Task: estimate the GGA-PBEsol result for α-Si3N4 (+1.6% axial strain in the [0001] direction).
Answer: unit cell dimension a 7.745 Å, lattice constant c 5.725 Å, D_calc 3.133 g/cm3, average nearest-neighbor distance 1.737 Å, distance from nitrogen to the closest atom in its first coordination shell 1.733 Å and longest N bond length in the first coordination shell 1.762 Å
Measurements on unstrained Si3N4 (α, P31c) find a = 7.758, c = 5.623 Å (single crystal) and a density of 3.2 g/cm³ (ceramic, hot pressed).

Q: What does GGA-PBE give for a free-standing 2D crystal of InTe (both in-plane lattice constants changed by -2%)?
A: The computed direct gap Eg,dir is 1.748 eV.

Q: What does GGA-PBEsol give for La-123 (Ba2LaCu3O7) (uniaxially strained by +3% along [001], zero transverse strain) (remark: doubtful)?
A: The electronic density of states near the Fermi level (within about 0.4 eV) is 0.342 states/eV per atom and the uniaxial stress (tension positive) is 4.705 GPa.

Q: What does DFT-LDA give for trigonal NbW3S7Se (P3m1, No. 156)?
A: The electronic density of states near the Fermi level (within about 0.4 eV) is 0.205 states/eV per atom.

Q: What does HSE06@PBE give for trigonal ordered Ga0.75Al0.25N (P3m1, No. 156)?
A: The computed direct gap Eg,dir is 3.654 eV.
In experiments on Ga0.75Al0.25N (alloy, P63mc), the band gap is 3.95 eV (film, 106 nm, 300 K, spectroscopic ellipsometry).

Task: estimate the MACE-MPA-0 (machine-learned potential) result for FeCoP (Amm2) (remark: without LO-TO splitting).
Answer: highest phonon wavenumber at q = 0 (without LO–TO splitting) 402 cm-1

Task: estimate the PET-OMat-S (machine-learned potential) result for monoclinic CsAg3S2 (C2/m, No. 12) (remark: without LO-TO splitting).
Answer: highest phonon wavenumber at q = 0 (without LO–TO splitting) 258 cm-1

Task: estimate the GGA-PBE result for orthorhombic Cs2SnBr2I4 (Imm2, No. 44) (uniaxially strained by +1.6% along [001], zero transverse strain).
Answer: energy difference ΔE with respect to the unstrained lattice 0.368 meV atom⁻¹ and uniaxial stress (tension positive) 0.176 GPa